Simulation summary

orthorhombic Fe₇Ni [Cmmm]; MACE-MPA-0 (machine-learned potential); energy of formation 0.02 eV per atom
TaMo3S8 [Imm2], +0.5% uniaxial strain along [010]; vdW-DF-C09; density of states within about 0.4 eV of the Fermi level 0.231 states/eV per atom
zinc-blende ZnSe [F-43m], +1.2% biaxial strain in the (001) plane; GGA-PBEsol; volume 22.6 Å³ per atom [expt.: unstrained ZnSe (F-43m): volume 22.76 Å³/atom (diffraction)]
monoclinic BiSbTe₃ [Cc]; PBE+D3(BJ) (remark: doubtful: it includes the strain energy of another functional's geometry); energy of formation -0.03 eV per atom
cubic WRu₂ [Fd3̄m], constrained to the TaRu₂ lattice; RPBE; density of states within about 0.2 eV of the Fermi level 1.399 states/eV per atom
14H-SiC [P3m1], +3% biaxial strain in the (0001) plane, other dimensions held; GFN1-xTB (tight binding); mean electron mass 0.65 electron masses [expt.: unstrained SiC (α, P63mc): electron mass 0.6 m_e (averaged effective mass)]
LaYNb2O8 [C2], -1% uniaxial strain along [010]; GGA-PBE; lattice constant a 7.338 Å; lattice constant b 11.28 Å; lattice constant c 5.232 Å; density 5.606 g/cm³; mean distance to the nearest neighbour 1.971 Å; shortest distance from La to its first shell of neighbours 2.464 Å
trigonal GaAlN₂ [P3m1], +2% strain applied along the [11̄00] axis; GGA-PBE; volume 11.3 Å³ per atom
SiGe [P3m1], +3.6% uniaxial strain along [11-20], other dimensions held; PBE0; calculated band gap 1.34 eV [expt.: Si0.5Ge0.5 (alloy, amorphous): optical gap 1.45 eV (film, hydrogenated a-Si,Ge:H, about 50 at.% Ge, glow discharge, Tauc plot)]
orthorhombic HfSnO₄ [Cmmm], +1.6% (010) biaxial strain, out-of-plane dimension fixed; GGA-PBEsol (remark: without LO-TO splitting); top optical phonon 728 cm⁻¹
BiPS₃, 2D slab; GGA-PBE; mean distance to the nearest neighbour 2.347 Å; height between the outermost atoms 6.739 Å; lattice constant a 3.662 Å; lattice constant b 13.61 Å; mean distance from the P site to its 3 nearest neighbours 2.245 Å
orthorhombic SnHgSeTe [Pmm2], +3% strain applied along the [010] axis; PBE+D3(BJ); volume 27.9 Å³ per atom